Calculations on tetragonal MoTi₄C₅ in No. 87 with GGA-PBEsol yield a bulk modulus of 291 GPa.
Calculations on rhombohedral Sr₃CaRh₆Mg₂ in No. 160 with PET-OMat-S (machine-learned potential) yield a transverse speed of sound in a polycrystal of 2.105 km/s and an elastic Debye temperature of 258.1 K.
Calculations on tetragonal SrHf₂Pt₂ in No. 139 with HSE (remark: doubtful: it includes the strain energy of another functional's geometry) yield a formation energy of -0.90 eV per atom.
Calculations on cubic ZrPdCu₄ in No. 216 with OFR2 yield a density of states within about 0.2 eV of the Fermi level of 0.419 states/eV per atom.
With PBEsol+DMFT, we obtain for hexagonal Y₃NiLi₂Al₃ in No. 189 a largest lasting moment of a d shell in the paramagnet of 0.055 μB, a largest instantaneous moment of a d shell of 0.994 μB and a mass enhancement of the quasiparticles of 1.031.
With B3PW91, we obtain for zircon-type HfSiO₄ a computed smallest direct gap of 7.844 eV.
Calculations on monoclinic ordered Zr₀.₅Ti₀.₅Te₂ in No. 10 (-2% [001] uniaxial strain) with optB88-vdW yield a volume of 28.8 Å³ per atom.
With GGA-PBEsol, we obtain for monoclinic GaAlS₃ in No. 9 (+1.5% [001] uniaxial strain) a lowest optical phonon at the zone centre (negative if imaginary) of 73.58 cm⁻¹, a mean electronic relative permittivity of 5.663 and a long-wavelength refractive index (mean over directions) of 2.380.
With r²SCAN, we obtain for tetragonal TiNbCo₆ in No. 123 (remark: doubtful) a volume of 12.0 Å³ per atom.
Calculations on Cd2ZnSeTe2 in I-4m2 (+1.2% shear strain between [001] and [100]) with PET-OMat-S+D3(BJ) (machine-learned potential) yield an energy relative to the unstrained cell of 0.266 meV/atom and a shear stress of 0.247 GPa.
Calculations on orthorhombic SiC in No. 24 ((001)-plane biaxial strain: +1%) with vdW-DF3-opt2 yield a volume of 11.2 Å³ per atom. As measured, unstrained SiC (24-layer polytype, R3m) has a volume of 10.37 Å³/atom (diffraction).
Calculations on trigonal Ag₃CuAl₂ in No. 156 with OFR2 yield a density of states within about 0.2 eV of the Fermi level of 0.262 states/eV per atom.
Calculations on In8SnPb in C2/m with HSE12s yield a volume of 27.3 Å³ per atom.
With rev-vdW-DF2, we obtain for rock-salt ScS in Fm-3m (-2.25% uniaxial strain along [001]) a density of states within about 0.2 eV of the Fermi level of 0.503 states/eV per atom, a mean Fermi velocity of 7.510 10⁵ m/s, an energy relative to the unstrained cell of 8.053 meV/atom and a uniaxial stress, positive in tension of -6.889 GPa.
Calculations on cubic Li₃Tl in No. 225 (at p = 1.5 GPa) with SOGGA yield a lowest optical phonon at the zone centre (negative if imaginary) of 209.2 cm⁻¹.
Calculations on orthorhombic MgScZr₂ in No. 25 with SevenNet-l3i5 (machine-learned potential) yield a bulk modulus of 54 GPa.
Calculations on LaGaSe2 in Pm with GGA-PBEsol yield a computed smallest direct gap of 1.009 eV.
With r²SCAN, we obtain for Cs4BaSr3Bi4 in I-42m (-1.6% biaxial strain in the (001) plane) an energy relative to the unstrained cell of 1.864 meV/atom and a mean in-plane stress, positive in tension of -0.368 GPa.
With r2SCAN+rVV10, we obtain for ScCuGe in P-62m a density of states within about 0.2 eV of the Fermi level of 0.151 states/eV per atom.
With GGA-PBEsol, we obtain for cubic Ti₃TaN in No. 221 a formation energy of -0.81 eV per atom.
With r²SCAN, we obtain for monoclinic Ba₂Ag₂Bi₂SeS₅ in No. 6 a formation energy of -1.05 eV per atom.
With PBEsol on HSE06 bands + SOC, we obtain for tetragonal ordered AlP₀.₅Sb₀.₅ in No. 115 (remark: doubtful) a hole mobility at 300 K (along c) of 456.1 cm²/(V s).
Calculations on Ba2Sn3O8 in C2/m (-1.5% biaxial strain in the (001) plane) with rigid-ion Morse (force field) yield an energy relative to the unstrained cell of 3.203 meV/atom and a mean in-plane stress, positive in tension of -2.130 GPa.
With GGA-PBEsol, we obtain for orthorhombic SrCu₂O₃ in No. 59 ([001] axis strained by -1.5%, remaining dimensions unchanged) a density of states within about 0.4 eV of the Fermi level of 0.301 states/eV per atom, an energy relative to the unstrained cell of 1.002 meV/atom and a uniaxial stress, positive in tension of -1.631 GPa.
Calculations on LaAuSe2 in C2/m with r²SCAN yield a lowest optical phonon at the zone centre (negative if imaginary) of 42.83 cm⁻¹, a mean electronic relative permittivity of 6.983 and a long-wavelength refractive index (mean over directions) of 2.643.
With GGA-PBEsol, we obtain for Mg2CdHg4S7 in R3m (+0.5% biaxial strain in the (0001) plane) (remark: without LO-TO splitting) a highest zone-center phonon frequency of 368 cm⁻¹.
Calculations on monoclinic La₂Y₂GePTe₂ in No. 10 with optPBE-vdW yield a density of states within about 0.4 eV of the Fermi level of 0.331 states/eV per atom and an energy of mixing from La4GePTe2 and Y4GePTe2 in the P2/m structure of 24.71 meV/atom.
Calculations on MnS2 in R-3m with r²SCAN yield a computed band gap of 0.47 eV. Experiment gives MnS2 (Pa-3) a band gap of 2.0 eV (approximate value quoted from Zhou et al.).
With LDA, we obtain for tetragonal Tl₂HgSiSe₄ in No. 121 ((100)-plane biaxial strain: +3%) a computed band gap of 0.89 eV.
With r²SCAN, we obtain for SrPd2Si2 in I4/mmm a formation energy of -0.77 eV per atom.
With HLE16, we obtain for orthorhombic Al₂ZrO₅ in No. 63 a mean electronic relative permittivity of 3.334 and a long-wavelength refractive index (mean over directions) of 1.826.
With PET-MAD-S 1.6+D3(BJ) (machine-learned potential), we obtain for FrLiHgS2 in I-4m2 a formation energy of -1.08 eV per atom.